Simulation summary

Hf4Cr3 (I4/mmm) was studied in r2SCAN, where its crystallographic density Dx equals 11.78 g/cc, its avg. NN distance rNN equals 2.736 Å, its a equals 3.082 Å, its c-axis lattice parameter equals 25.82 Å and its average distance from the Hf site to its 14 nearest neighbors equals 3.108 Å. SmSb2O4Cl (P4/mmm) was studied in PBEsol, where its crystallographic density Dx equals 6.570 g/cc, its avg. NN distance rNN equals 2.325 Å, its a equals 3.782 Å, its c-axis lattice parameter equals 8.716 Å and its average distance from the Sb site to its 4 nearest neighbors equals 2.159 Å. AuPd4Mn (P-1) was studied in PBEsol, where its crystallographic density Dx equals 12.67 g/cc, its avg. NN distance rNN equals 2.719 Å, its a equals 3.863 Å, its cell length b equals 4.780 Å, its c-axis lattice parameter equals 5.549 Å and its average distance from the Au site to its 12 nearest neighbors equals 2.766 Å. V4MoGe3 (I4/mcm) was studied in r2SCAN, where its crystallographic density Dx equals 7.672 g/cc, its avg. NN distance rNN equals 2.490 Å, its a equals 9.554 Å, its c-axis lattice parameter equals 4.909 Å and its average distance from the V site to its 15 nearest neighbors equals 2.867 Å. Sn2CuAg2 (C2/m) was studied in PBEsol, where its crystallographic density Dx equals 9.057 g/cc, its avg. NN distance rNN equals 2.756 Å, its a equals 9.391 Å, its cell length b equals 4.108 Å, its c-axis lattice parameter equals 6.401 Å and its cell angle beta (conventional cell) equals 129.9 °. ordered Sn0.375Si0.625C (P3m1) was studied in rev-vdW-DF2, where its crystallographic density Dx equals 4.707 g/cc, its avg. NN distance rNN equals 1.897 Å, its a equals 3.003 Å, its c-axis lattice parameter equals 26.77 Å and its average distance from the Sn site to the atoms in its nearest-neighbour shell equals 2.307 Å. Experimentally, FeVO4 (phase not stated) has a density of 3.65 g/cm³ (crystalline phase). iron orthovanadate (C2/m) was studied in r2SCAN (remark: not the ground state), where its crystallographic density Dx equals 4.064 g/cc, its avg. NN distance rNN equals 1.793 Å, its a equals 12.09 Å, its cell length b equals 3.656 Å, its c-axis lattice parameter equals 6.603 Å and its cell angle beta (conventional cell) equals 107.0 °. Within PBEsol, HfNbMnFe (F-43m) is found to have a crystallographic density Dx of 11.01 g/cc, an avg. NN distance rNN of 2.655 Å, an a of 6.132 Å and an average distance from the Hf site to its 8 nearest neighbors of 2.655 Å. calcium zirconium selenide (Pnma) was studied in r2SCAN, where its crystallographic density Dx equals 4.872 g/cc, its avg. NN distance rNN equals 2.714 Å, its a equals 8.827 Å, its cell length b equals 3.885 Å, its c-axis lattice parameter equals 14.64 Å and its average distance from the Ca site to its 8 nearest neighbors equals 3.168 Å. Within r2SCAN, NiW2 (I4/mcm) is found to have a crystallographic density Dx of 16.79 g/cc, an avg. NN distance rNN of 2.483 Å, an a of 5.969 Å, a c-axis lattice parameter of 4.733 Å and an average distance from the W site to its 15 nearest neighbors of 2.888 Å. Within HSE06, Al2Ga2BaO7 (R32) is found to have a crystallographic density Dx of 3.368 g/cc, an avg. NN distance rNN of 1.796 Å, an a of 5.509 Å, a c-axis lattice parameter of 24.92 Å and an average distance from the Al site to its 3 nearest neighbors of 1.690 Å. Measurements on unstrained Co (hcp, P63/mmc) find a density of 8.85 g/cm³ (298 K). Within PBEsol, epsilon-cobalt metal (P4132) ((001) plane strained biaxially by -2.4%) is found to have a crystallographic density Dx of 9.444 g/cc, an avg. NN distance rNN of 2.302 Å, a shortest Co nearest-neighbour distance of 2.229 Å, a distance from cobalt to the furthest atom in its first coordination sphere of 2.611 Å and a (001) out-of-plane strain of 2.615 %. Within rVV10, ReHfSe3Te (P3m1) is found to have a crystallographic density Dx of 8.087 g/cc, an avg. NN distance rNN of 2.662 Å, an a of 3.738 Å, a c-axis lattice parameter of 12.38 Å and an average distance from the Re site to its 6 nearest neighbors of 2.664 Å. Experiment gives MgSb2O6 (P-31m) a = 5.116, c = 4.538 Å (powder XRD). Experiment gives MgSb2O6 (bystromite, P42/mnm) a density of 5.7 g/cm³. MgSb2O6 (P-31m) was studied in HSE06, where its crystallographic density Dx equals 5.743 g/cc, its avg. NN distance rNN equals 2.008 Å, its a equals 5.168 Å, its c-axis lattice parameter equals 4.547 Å and its average distance from the Sb site to its 6 nearest neighbors equals 1.987 Å. Experiment gives NaSbS2 (β, NaCl type, high-temperature modification, Fm-3m) a density of 3.54 g/cm³ (directly measured, not X-ray density). sodium metathioantimonite (P4/mmm) was studied in r2SCAN, where its crystallographic density Dx equals 4.071 g/cc, its avg. NN distance rNN equals 2.696 Å, its a equals 3.975 Å, its c-axis lattice parameter equals 5.391 Å and its minimum pair distance r_min around Na sites equals 2.696 Å. FeGeOS (P4/nmm) was studied in r²SCAN+rVV10, where its crystallographic density Dx equals 3.865 g/cc, its avg. NN distance rNN equals 2.204 Å, its a equals 3.427 Å, its c-axis lattice parameter equals 12.91 Å and its average distance from the Fe site to the atoms in its nearest-neighbour shell equals 2.379 Å.